Calculated properties

Formula, Symmetry, System, Theory, Remark, Result, experiment
ordered Ge0.5Si1.5C3, Cm, at 10 GPa, r2SCAN meta-GGA, -, lattice constant a 16.55 Å; lattice constant b 2.779 Å; lattice constant c 4.195 Å; density 4.064 g/cm³; mean distance to the nearest neighbour 1.695 Å; shortest distance from Si to its first shell of neighbours 1.813 Å, -
MgCdZn5Se7, R3m, -, r2SCAN meta-GGA, -, lattice constant a 4.070 Å; lattice constant c 70.35 Å; density 5.016 g/cm³; mean distance to the nearest neighbour 2.478 Å, -
In4Sn, C2/m, under biaxial strain of +1.5% in the (001) plane, r2SCAN meta-GGA, -, lattice constant a 5.674 Å; lattice constant b 3.543 Å; lattice constant c 13.45 Å; density 7.101 g/cm³; mean distance to the nearest neighbour 3.253 Å; shortest distance from In to its first shell of neighbours 3.240 Å, -
ordered Sr0.75Ca0.25S, Cmmm, -, r2SCAN meta-GGA, -, lattice constant a 8.439 Å; lattice constant b 11.93 Å; lattice constant c 4.219 Å; density 3.371 g/cm³; mean distance to the nearest neighbour 2.958 Å, -
Si4C3Ge, I-42m, under uniaxial strain of +0.5% in the [110] direction, HSE06 hybrid DFT, -, lattice constant a 4.668 Å; lattice constant c 9.181 Å; density 3.668 g/cm³; mean distance to the nearest neighbour 1.964 Å; shortest distance from Si to its first shell of neighbours 1.909 Å; longest distance from Si to its first shell of neighbours 1.966 Å, -
SnSiC, P-3m1, under uniaxial strain of +3% in the [1-100] direction, r2SCAN meta-GGA, -, lattice constant a 3.731 Å; lattice constant c 9.240 Å; density 4.821 g/cm³; mean distance to the nearest neighbour 2.040 Å; shortest distance from C to its first shell of neighbours 1.558 Å; longest distance from C to its first shell of neighbours 1.558 Å, -
ordered Sn2.5Ge0.5Si2C, Cm, under biaxial strain of -1% in the (001) plane, r2SCAN meta-GGA, -, lattice constant a 6.802 Å; lattice constant b 11.64 Å; lattice constant c 6.891 Å; density 5.178 g/cm³; mean distance to the nearest neighbour 2.167 Å; shortest distance from Ge to its first shell of neighbours 2.125 Å, -
Cd2HfO4, C2/m, under biaxial strain of +1.5% in the (001) plane, HSE06 hybrid DFT, -, lattice constant a 11.57 Å; lattice constant b 3.358 Å; lattice constant c 5.651 Å; density 7.637 g/cm³; mean distance to the nearest neighbour 2.091 Å; shortest distance from O to its first shell of neighbours 2.067 Å, -
Ca2GaGe, Amm2, -, r2SCAN meta-GGA, -, lattice constant a 4.134 Å; lattice constant b 4.442 Å; lattice constant c 11.04 Å; density 3.644 g/cm³; mean distance to the nearest neighbour 2.857 Å, -
Ag2HgSnS2Se2, C2, -, r2SCAN meta-GGA, -, lattice constant a 13.48 Å; lattice constant b 5.868 Å; lattice constant c 5.900 Å; density 5.972 g/cm³; mean distance to the nearest neighbour 2.508 Å; β of the conventional cell 115.6 °, -
NaAgYInI6, R3, under biaxial strain of +2% in the (0001) plane, HSE06 hybrid DFT, -, lattice constant a 8.081 Å; lattice constant c 21.95 Å; density 4.399 g/cm³; mean distance to the nearest neighbour 3.110 Å; shortest distance from I to its first shell of neighbours 3.045 Å; longest distance from I to its first shell of neighbours 3.558 Å, -
Ag2CO3, P21/m, at 7.5 GPa, r2SCAN meta-GGA, -, lattice constant a 2.982 Å; lattice constant b 9.460 Å; lattice constant c 4.781 Å; density 6.792 g/cm³; mean distance to the nearest neighbour 1.597 Å; shortest distance from C to its first shell of neighbours 1.276 Å, "Ag2CO3 (P21/m): a = 4.852, b = 9.553, c = 3.255 Å (diffraction structure refinement, on the paper's own axes); Ag2CO3 (monoclinic, P21/m) at ambient pressure: density 6.077 g/cm³ (293 K)"
Ba2InO3Br, P4/nmm, -, r2SCAN meta-GGA, -, lattice constant a 4.261 Å; lattice constant c 15.61 Å; density 6.064 g/cm³; mean distance to the nearest neighbour 2.437 Å, -
GaGeTe, C2/m, under uniaxial strain of +0.75% in the [100] direction, r2SCAN+rVV10, -, lattice constant a 7.069 Å; lattice constant b 4.044 Å; lattice constant c 11.90 Å; density 5.377 g/cm³; mean distance to the nearest neighbour 2.503 Å; shortest distance from Ge to its first shell of neighbours 2.425 Å, "unstrained GaGeTe (rhombohedral, R-3m): density 5.3 g/cm³ (directly measured, below X-ray density)"
Bi4O7, P-1, +1% biaxial strain in the (001) plane, r2SCAN meta-GGA, -, lattice constant a 6.835 Å; lattice constant b 7.080 Å; lattice constant c 7.781 Å; density 9.032 g/cm³; mean distance to the nearest neighbour 2.129 Å; shortest distance from O to its first shell of neighbours 2.066 Å, "Bi4O7 (P-1): a = 6.725, b = 6.995, c = 7.796 Å (295 K, synchrotron and neutron powder diffraction, on the paper's own axes)"
Sr2Ag3In, Cm, -, r2SCAN meta-GGA, -, lattice constant a 11.21 Å; lattice constant b 4.857 Å; lattice constant c 7.942 Å; density 6.366 g/cm³; mean distance to the nearest neighbour 2.988 Å; mean distance from Sr to its 16 nearest neighbours 3.630 Å, -
SnSi2, Imma, -1.5% biaxial strain in the (001) plane, r2SCAN meta-GGA, -, lattice constant a 3.995 Å; lattice constant b 12.16 Å; lattice constant c 5.897 Å; density 4.056 g/cm³; mean distance to the nearest neighbour 2.424 Å; shortest distance from Sn to its first shell of neighbours 2.580 Å, -
SiTe2, I-42d, under uniaxial strain of -1.6% in the [001] direction, r2SCAN meta-GGA, -, lattice constant a 6.524 Å; lattice constant c 9.744 Å; density 4.537 g/cm³; mean distance to the nearest neighbour 2.527 Å; shortest distance from Si to its first shell of neighbours 2.527 Å; longest distance from Si to its first shell of neighbours 2.527 Å, unstrained SiTe2 (phase not stated): density 4.39 g/cm³
PtSe2O8, C2/m, -, HSE06+D3, doubtful: two programs disagree under rVV10, lattice constant a 9.794 Å, -
MgCo2P2, I4/mmm, -, r2SCAN meta-GGA, -, lattice constant a 3.727 Å; lattice constant c 9.014 Å; density 5.413 g/cm³; mean distance to the nearest neighbour 2.325 Å, -
SrThBr6, R-3, +2% biaxial strain in the (0001) plane, r2SCAN meta-GGA, -, lattice constant a 7.352 Å; lattice constant c 19.95 Å; density 4.262 g/cm³; mean distance to the nearest neighbour 2.879 Å; shortest distance from Th to its first shell of neighbours 2.851 Å; longest distance from Th to its first shell of neighbours 2.851 Å, -
MoCr7, I4/mmm, under biaxial strain of +1% in the (001) plane, r2SCAN meta-GGA, -, lattice constant a 4.109 Å; lattice constant c 11.46 Å; density 7.898 g/cm³; mean distance to the nearest neighbour 2.488 Å; shortest distance from Mo to its first shell of neighbours 2.524 Å; longest distance from Mo to its first shell of neighbours 2.524 Å, -
ordered W0.5Mo0.5Si0.5Ge1.5, Amm2, -, r2SCAN meta-GGA, -, lattice constant a 4.655 Å; lattice constant b 4.660 Å; lattice constant c 8.094 Å; density 9.945 g/cm³; mean distance to the nearest neighbour 2.639 Å, -
As4SiS8, F-43m, at 0.5 GPa, r2SCAN meta-GGA, -, lattice constant a 10.46 Å; density 3.394 g/cm³; mean distance to the nearest neighbour 2.308 Å; shortest distance from S to its first shell of neighbours 2.132 Å; longest distance from S to its first shell of neighbours 2.418 Å; change in volume -1.072 %, -